DFT results

double perovskite Ba2ScNbO6 [Fm-3m] by r2SCAN => formation energy per atom -3.42 eV atom⁻¹
hexagonal SiN [P6_3/mmc] by r2SCAN+rVV10 => formation energy per atom -0.87 eV atom⁻¹
Nb2Se3 [P21/m] by r2SCAN+rVV10 => formation energy per atom -1.02 eV atom⁻¹
tetragonal Mg4Pt5ZnGe5 (magnesium platinum zinc germanide) [I-4] by PBEsol => formation energy per atom -0.53 eV atom⁻¹
cubic AcH2 (actinium hydride) [Fm-3m] by r2SCAN => formation energy per atom -0.69 eV atom⁻¹
monoclinic NaMg4AlP4 (sodium magnesium aluminum phosphide) [C2/m] by r2SCAN => formation energy per atom -0.77 eV atom⁻¹
triclinic NbS2ICl [P-1] by r2SCAN+rVV10 => formation energy per atom -1.02 eV atom⁻¹
CoPS [P2/m] by r2SCAN => formation energy per atom -0.48 eV atom⁻¹
hexagonal As2Xe [P6_3/mmc] by r2SCAN+D4 => formation energy per atom 0.07 eV atom⁻¹
tetragonal NiPdH2 (nickel palladium hydride) [P4/mmm] by r2SCAN => formation energy per atom 0.04 eV atom⁻¹
monoclinic TlInCl2 (thallium indium chloride) [P2_1/m] by r2SCAN+rVV10 => formation energy per atom -1.10 eV atom⁻¹
trigonal intermetallic LiPt3Sn2 [P-3m1] by r2SCAN => formation energy per atom -0.58 eV atom⁻¹
beta-HgS by r2SCAN => formation energy per atom -0.21 eV atom⁻¹ [observed: formation enthalpy = -53.6 kJ/mol (black, cubic)]
monoclinic NaSb(PO4)2 [C2/m] by r2SCAN+rVV10 => formation energy per atom -2.17 eV atom⁻¹
tetragonal TlCu2S2 (thallium copper sulfide) [I4/mmm] by r2SCAN+rVV10 => formation energy per atom -0.36 eV atom⁻¹
orthorhombic IrSnAs (iridium tin arsenide) [Pmn2_1] by r2SCAN+rVV10 => formation energy per atom -0.36 eV atom⁻¹
Rh2H [P-4m2] by r2SCAN => formation energy per atom 0.09 eV atom⁻¹
cubic intermetallic Sc2CuBe [Fm-3m] by r2SCAN => formation energy per atom -0.15 eV atom⁻¹
gamma-TeO2 by r2SCAN+rVV10 => formation energy per atom -1.11 eV atom⁻¹ [observed: TeO2 (P43212): formation enthalpy = -322.7 kJ/mol, or -1.115 eV/atom (298.15 K)]
Sr2GeSe4 [P21] by r2SCAN+rVV10 => formation energy per atom -1.51 eV atom⁻¹
tetragonal Pd2AgH2 (palladium silver hydride) [I4/mmm] by PBEsol => formation energy per atom -0.15 eV atom⁻¹
ThPaSbTe [F-43m] by r2SCAN+rVV10 => formation energy per atom -0.92 eV atom⁻¹
orthorhombic RbGaO2 (rubidium gallium oxide) [Cmce] by r2SCAN => formation energy per atom -1.99 eV atom⁻¹
cubic BAsO4 [P-43n] by r2SCAN => formation energy per atom -1.80 eV atom⁻¹
monoclinic ZnBeB2O5 [P2_1/c] by r2SCAN => formation energy per atom -2.46 eV atom⁻¹
monoclinic Zn(ClO2)2 [C2] by r2SCAN => formation energy per atom -0.25 eV atom⁻¹
tetragonal K2ZnSiSe4 [I-4] by r2SCAN+rVV10 => formation energy per atom -1.03 eV atom⁻¹
trigonal GeBr2 [P-3m1] by rev-vdW-DF2 => formation energy per atom -0.58 eV atom⁻¹
BeSnB2O5 [P21/c] by r2SCAN => formation energy per atom -2.38 eV atom⁻¹
orthorhombic HgICl [Pmmn] by r2SCAN+D4 => formation energy per atom -0.56 eV atom⁻¹
tetragonal ZrNbSb (zirconium niobium antimonide) [I4/mmm] by r2SCAN => formation energy per atom -0.63 eV atom⁻¹
RbPt2B2 [I4/mmm] by r2SCAN => formation energy per atom -0.10 eV atom⁻¹